Calculated properties

| crystal | symmetry | case | functional | remark | result | experiment |
|---|---|---|---|---|---|---|
| Rb2CdZnP2 | P-6m2 | - | PET-MAD-S 1.6+D3(BJ) (machine-learned potential) | without LO-TO splitting | highest optical phonon frequency at Γ 323 cm-1 | - |
| Mg-Sc-Pt compound MgScPt | No. 63 | -1.5% biaxial strain in the (001) plane | PET-OMat-S (machine-learned potential) | - | min. optical phonon freq. at Γ (imag. as negative) 72.41 cm-1 | - |
| palladium platinum chloride (PdPtCl6) | No. 148 | - | r2SCAN+rVV10+SOC | - | calculated VBM–CBM gap 0.0 eV | - |
| hafnium vanadium boride (HfVB2) | No. 38 | - | PET-OMAD-S (machine-learned potential) | - | formation energy per atom -0.8 eV per atom | - |
| Mn2AlIn3 | Fmmm | - | AM05 | doubtful: it includes the strain energy of another functional's geometry | enthalpy of mixing ΔH_mix from the P4/mmm end members MnAl2 and MnIn2 50.34 meV per atom | - |
| scandium indium gallium oxide (Sc2InGaO6) | No. 164 | -3% uniaxial strain along [0001] | GGA-PBEsol | - | strain energy per atom 8.262 meV per atom; σ (uniaxial, tension positive) -7.048 GPa | - |
| B20-type MnGe | - | at 15 GPa | r²SCAN | - | density of states N(E) averaged over approximately E_F ± 0.2 eV 0.342 states/eV per atom; spin polarization ratio near the Fermi energy -29.99 %; largest local magnetic moment (spin contribution) 2.388 Bohr magnetons | MnGe (P213): ordered moment = 1.81 μB (for Mn, in a model of a helix of constant moment, at 1.8 K, by neutron diffraction, on a powder) |
| SrBa2NSb | No. 123 | on the lattice of Ba2SrNBi | LDA | without LO-TO splitting | highest optical phonon frequency at Γ 152 cm-1 | - |
| Mg7In | P-6m2 | - | r²SCAN | - | average volume per atom 22 Å^3/atom | - |
| Hg2SeTe | P3m1 | at 0.5 GPa | GGA-PBEsol | - | min. optical phonon freq. at Γ (imag. as negative) 14.88 cm-1 | - |
| Hf-Zr compound HfZr4 | No. 87 | - | rev-vdW-DF2 | doubtful: it includes the strain energy of another functional's geometry | formation energy per atom 0.0 eV per atom | - |
| Cd3MgSe3Te | No. 156 | on the lattice of MgZn3Se3Te | LDA | - | calculated VBM–CBM gap 0.3 eV | - |
| Mg-Sc-Ni compound MgScNi4 | No. 216 | - | MACE-MPA-0 (machine-learned potential) | - | min. optical phonon freq. at Γ (imag. as negative) 114.2 cm-1 | - |
| zirconium titanium nitride (Zr3TiN4) | No. 25 | - | r²SCAN | - | electron-phonon interaction constant lambda 0.444; electron mean free path λ (300 K) 7.006 nm | - |
| Zn4BeSe4Te | No. 44 | - | r²SCAN | without LO-TO splitting | highest optical phonon frequency at Γ 489 cm-1 | - |
| 2H-SiC | P63mc | +1.6% biaxial strain in the (11-20) plane | Tersoff (force field) | - | strain energy per atom 8.618 meV per atom; average of the two in-plane principal stresses (tension taken as positive) 8.603 GPa | - |